Simulation summary

crystal  space group  system  theory  remark  result  experimental value
AlGa3O6  Cm  +2% uniaxial strain along [001]  HSE06@PBE  -  calculated energy gap 4.05 eV  Al0.5Ga1.5O3 (alloy, monoclinic beta, C2/m): band gap 5.15 eV (film, XPS energy loss onset)
As<sub>2</sub>O<sub>5</sub>  No. 43  biaxially strained by -1.2% in the (100) plane  DFT-PBEsol  -  volume 15.2 Å3/atom  unstrained As2O5 (P212121): volume 12.07 Å³/atom (diffraction)
Mg<sub>2</sub>PI  No. 156  -  DFT-PBE  -  compression modulus 44 GPa  -
Y<sub>2</sub>Sc<sub>3</sub>N<sub>5</sub>  No. 12  biaxially strained by +1% in the (100) plane  PET-MAD-S 1.6+D3(BJ) (machine-learned potential)  -  E<sub>strain</sub> 3.077 meV per atom; mean in-plane stress (negative in compression) 3.868 GPa  -
Mg<sub>2</sub>SnSe<sub>6</sub>O  -  two-dimensional crystal  DFT-HSE06  -  calculated smallest direct gap 2.477 eV  -
B4N3P  P-43m  -  optB88-vdW  -  Hill shear modulus 261.8 GPa; VRH Young's modulus 597.6 GPa; second-order elastic constant C<sub>11</sub> 569.3 GPa; second-order elastic constant C<sub>12</sub> 131.8 GPa; second-order elastic constant C<sub>44</sub> 295.2 GPa  -
CdTiH<sub>3</sub>F<sub>3</sub>  No. 47  +1.2% strain applied along the [010] axis  DFT-PBEsol  -  longest Cd bond length in the first coordination shell 1.933 Å; mean ε<sub>trans</sub> -0.057 %  -
TaMnRuAl  No. 216  -  DFT-PBE  -  volume 14.2 Å3/atom  -
LaAlSi  No. 109  biaxially strained by +2% in the (001) plane  PBEsol+D3(BJ)  -  E<sub>strain</sub> 8.429 meV per atom; mean in-plane stress (negative in compression) 3.038 GPa  -
CuO  P63mc  -  DFT-PBEsol  -  mass per unit volume 5.995 g/cm^3; average nearest-neighbour interatomic distance 1.898 Å; a-axis lattice constant 3.084 Å; length of lattice vector c 5.349 Å; mean bond length between the Cu site and its 4 nearest neighbours 1.931 Å  CuO (tenorite, C2/c): density 6.4 g/cm³
Co<sub>2</sub>GaSn  No. 123  P = 6 GPa  DFT-PBEsol  doubtful: the average over energy may be far from the value at the Fermi level itself, and can even change the other way  DOS near E<sub>F</sub> (about ±0.2 eV) 0.474 states/eV per atom; spin polarization near the Fermi level 14.63 %  -
rock-salt ZnO  Fm-3m  -0.5% biaxial strain in the (001) plane  r2SCAN+D3(BJ)-ATM  -  E<sub>strain</sub> 0.375 meV per atom; mean in-plane stress (negative in compression) -1.253 GPa  -
ordered Si<sub>2.25</sub>Ge<sub>0.75</sub>N<sub>4</sub>  No. 1  biaxially strained by -1% in the (100) plane  optB86b-vdW  -  calculated smallest direct gap 4.045 eV  -
Pr3InC  Pm-3m  -  SevenNet-l3i5 (machine-learned potential)  -  volume 27.8 Å3/atom  -
ordered Mg<sub>0.5</sub>Zn<sub>0.5</sub>WO<sub>4</sub>  No. 3  biaxially strained by +3% in the (001) plane  PET-OMAD-S (machine-learned potential)  -  volume 11.4 Å3/atom  -
Rb<sub>2</sub>LiLuCl<sub>6</sub>  No. 166  -  DFT-r2SCAN  -  mass per unit volume 3.438 g/cm^3; average nearest-neighbour interatomic distance 2.728 Å; a-axis lattice constant 7.234 Å; length of lattice vector c 36.17 Å; mean bond length between the Rb site and its 12 nearest neighbours 3.648 Å  -
Cd3ZnSe4  P21  +1.5% uniaxial strain along [001], other dimensions held  Stillinger-Weber (force field)  -  E<sub>strain</sub> 1.813 meV per atom; tension-positive uniaxial stress 1.472 GPa  -
TiSnSe4  P3m1  +2.25% uniaxial strain along [0001]  r2SCAN+rVV10  -  frequency of the lowest Γ-point optical mode (negative values denote imaginary frequencies) 16.92 1/cm  -
ordered In<sub>0.75</sub>Ga<sub>0.25</sub>Se  -  two-dimensional crystal  DFT-PBE  -  a-axis lattice constant 4.010 Å; lattice constant b 6.962 Å; average nearest-neighbour interatomic distance 2.609 Å; thickness between the outermost atoms 5.365 Å  -
MnCoPd<sub>2</sub>  No. 47  -  DFT (LDA)  -  net magnetic moment μ 0.00 μB/atom  -
MgSn5O6  P4mm  -  PBE+D3(BJ)  -  hole effective mass (harmonic mean over directions) 1.286 m_e  -
In<sub>2</sub>AlAs<sub>3</sub>  No. 119  -  DFT-r2SCAN  -  volume 26.4 Å3/atom  -
ordered Cs<sub>0.5</sub>Rb<sub>0.5</sub>GeI<sub>3</sub>  No. 123  -  DFT-PBE  -  m<sub>e</sub>* 0.07 m_e  -
SiBC  No. 187  same cell size and shape as GaBC  DFT-PBE  -  average nearest-neighbour interatomic distance 1.975 Å; mean bond length between the Si site and its 18 nearest neighbours 2.889 Å  -